Benchmark for C8H10N4O2 (P21/c)

Volume: calculated: r²SCAN+rVV10 8.42 Å³/atom | expt.: 8.92 Å³/atom (133 K, diffraction)